formula & symmetry & case & lab value & theory & remark & result \\
\hline
strontium zirconium hafnium oxide Sr2ZrHfO6 & P4/mbm, no. 127 & - & - & MACE-MPA-0+D3(BJ) (machine-learned potential) & - & highest zone-center phonon frequency of the computed cell 793.9 cm^-1; total-energy difference E − E(ordered I4/m) 0.174 meV/atom \\
tungsten molybdenum sulfide WMo3S8 & Pmm2, no. 25 & - & - & DFT (LDA) & - & orientationally averaged effective hole mass (harmonic average) 0.676 m₀ \\
zinc aluminum tin nitride ZnAl6SnN8 & Pm, no. 6 & uniaxial [010] strain of -4.5%, laterally clamped & - & DFT (PBE) & doubtful & E(ε) − E(0) 25.25 meV/atom \\
CaAl2Si2-type Cd2BaAs2 & - & - & - & CHGNet 0.3.0 (machine-learned potential) & - & Hill-averaged shear modulus GH 4.15 GPa; Hill Young's modulus EH 11.94 GPa; C11 40.09 GPa; C12 34.04 GPa; C13 27.72 GPa; C33 38.11 GPa \\
Nb3Co3Ge2Si & P-62m & -3% biaxial strain in the (10-10) plane, other dimensions held & - & DFT (LDA) & - & theoretical Eg 0.00 eV \\
LaYGa2O6 & P-3m1 & - & - & DFT (PBE) & - & C33 216.3 GPa; C44 91.05 GPa; polycrystalline Poisson's ratio ν (Hill average) 0.329; isotropic aggregate VP 6.261 km s⁻¹; transverse elastic wave velocity in the polycrystal 3.163 km s⁻¹; θD^el 442.4 K \\
tantalum niobium oxide TaNbO5 & Immm, no. 71 & at 4.5 GPa & - & hybrid DFT (HSE06) & - & theoretical Eg 3.23 eV \\
magnesium chromium molybdenum oxide Mg2CrMoO8 & I-4m2, no. 119 & - & - & DFT (PBE) & doubtful & volume per atom 12.2 Å^3/atom \\
VReS4 & P-6m2 & at 2 GPa & - & DFT (PBE) & - & density of states within about 0.2 eV of the Fermi energy 0.894 states/eV per atom \\
Zn3Hg3SeTe5 & P3m1, no. 156 & - & - & hybrid DFT (HSE06) & - & theoretical Eg 0.53 eV \\
vanadium rhenium boride V11ReB8 & P2/m, no. 10 & - & - & DFT (PBE) & - & a 5.746 Å; unit-cell parameter b 3.025 Å; unit-cell edge length c 11.50 Å; β (conventional cell) 90.00 deg \\
scandium aluminum indium nitride Sc4AlInN6 & C2/m, no. 12 & -0.5% [010] uniaxial strain & - & DFT (PBEsol) & - & theoretical min. direct gap 1.616 eV \\
Sb4TeSe & P-3m1, no. 164 & - & - & SevenNet-0 (machine-learned potential) & - & C44 10.67 GPa; polycrystalline Poisson's ratio ν (Hill average) 0.349; isotropic aggregate VP 2.877 km s⁻¹; transverse elastic wave velocity in the polycrystal 1.385 km s⁻¹; θD^el 147.3 K \\
ZrAlCN & P4/mmm, no. 123 & +1.5% equibiaxial strain in (001) & - & PET-OMAD-S (machine-learned potential) & - & lowest optical-branch frequency at the BZ center (negative for an imaginary mode) 135.1 cm^-1 \\
CdPbSSe & P63mc, no. 186 & - & - & rev-vdW-DF2 & - & volume per atom 28.6 Å^3/atom \\
aluminum indium phosphide AlIn5P6 & Cm, no. 8 & - & - & HSE06@PBE & - & theoretical min. direct gap 1.491 eV \\
yttrium scandium indium nitride Y2ScInN4 & P2/m, no. 10 & -0.5% equibiaxial strain in (010) & - & MACE-MPA-0+D3(BJ) (machine-learned potential) & - & lowest optical-branch frequency at the BZ center (negative for an imaginary mode) 112.8 cm^-1 \\
MnCoPt3Ni3 intermetallic & P-4m2, no. 115 & -2.25% (001) biaxial strain, out-of-plane dimension fixed & - & DFT (r2SCAN) & - & magnetization M 0.19 μB per atom \\
W2Mo3N5 & P-6m2 & +0.8% biaxial strain in the (0001) plane & - & PET-MAD-S 1.6 (machine-learned potential) & - & volume per atom 10.2 Å^3/atom \\
GdHgCd intermetallic & P63/mmc, no. 194 & - & - & MACE-MPA-0 (machine-learned potential) & - & C44 26.39 GPa; polycrystalline Poisson's ratio ν (Hill average) 0.267; isotropic aggregate VP 3.044 km s⁻¹; transverse elastic wave velocity in the polycrystal 1.716 km s⁻¹; θD^el 194.2 K \\
LuBi2O4Cl & P4/mmm & - & a = 3.823, c = 8.856 Å (diffraction) & DFT (PBE) & - & theoretical density 8.459 g cm⁻³; nearest-neighbor distance averaged over all atoms 2.407 Å; a 3.873 Å; unit-cell edge length c 9.062 Å; avg. NN distance at the Lu site (8 neighbors) 2.366 Å \\
NaSmS2 & P4/mmm & -1.6% biaxial strain in the (001) plane & - & DFT (PBE) & - & a 4.027 Å; unit-cell edge length c 5.606 Å; theoretical density 4.338 g cm⁻³; nearest-neighbor distance averaged over all atoms 2.803 Å; shortest Na nearest-neighbour distance 2.803 Å; longest center-to-vertex distance in the Na coordination polyhedron 2.848 Å \\
PtZrSn2S4Se4 & - & 2D sheet, ΔL/L0 = +3% along the in-plane direction orthogonal to a shortest lattice vector, other dimensions clamped & - & PBE0@PBE & - & theoretical min. direct gap 1.703 eV \\
O3-NaCoO2 & R-3m & +3% uniaxial strain along [1-100] & - & hybrid DFT (HSE06) & - & theoretical Eg 3.88 eV \\